DFT results

HSE06 hybrid DFT gives Sn4S7Se in R3m, #160 a computed VBM–CBM gap of 1.73 eV.
DFT (PBE) gives NiCo3Si4 in R3, #146 a computed VBM–CBM gap of 0.00 eV.
HSE06@PBE predicts that LaTaO4 in P-4m2, #115 has a computed VBM–CBM gap of 3.93 eV.
LAK predicts that AuCuO2 in R-3m, #166 has a computed VBM–CBM gap of 0.00 eV.
HSE06@PBE gives monoclinic CsHSO4 (-1.6% uniaxial strain along [100]) a computed VBM–CBM gap of 7.58 eV.
GLLB-SC gives Sr2ZrTiO6 in P4/mcc, #124 (+3% biaxial strain in the (001) plane) a computed VBM–CBM gap of 4.69 eV.
DFT-LDA predicts that LiPbH3 in Pm-3m, #221 has a computed VBM–CBM gap of 0.00 eV.
RPBE gives TaMoS2Te2 in P3m1, #156 (+2.4% biaxial strain in the (0001) plane) a computed VBM–CBM gap of 0.00 eV.
DFT-LDA gives BaTiO2S in Pm a computed VBM–CBM gap of 1.58 eV.
Experimentally, ZnO (P63mc) has a band gap of 3.2 eV (wurtzite). HSE06@PBE predicts that wurtzite ZnO in P6_3mc, #186 has a computed VBM–CBM gap of 2.56 eV.
DFT (PBE) gives GaAl2BP4 in Pm, #6 (-1% biaxial strain in the (001) plane) a computed VBM–CBM gap of 0.90 eV.
DFT (PBE) gives BaGd in Pm-3m, #221 a computed VBM–CBM gap of 0.00 eV.
DFT (PBE) gives ZrSnSe4 in P2/m, #10 (+3% biaxial strain in the (100) plane, other dimensions held) a computed VBM–CBM gap of 0.00 eV.
PBE+D3(BJ) predicts that a 2D sheet of BiSbCl6 has a computed VBM–CBM gap of 2.88 eV.
HSE06 hybrid DFT gives AlIn3As4 in P-43m (+1.5% shear strain between [110] and [001]) (remark: doubtful: the step to a band edge, which was taken from another method's bands, may not hold here) a computed VBM–CBM gap of 0.77 eV.
In experiments on CrPb2O5 (C2/m), the band gap is 2.4 eV (film, spectral photoconductivity). HSE06 hybrid DFT predicts that phoenicochroite (CrPb2O5) (+1.6% uniaxial strain along [100], other dimensions held) has a computed VBM–CBM gap of 2.80 eV.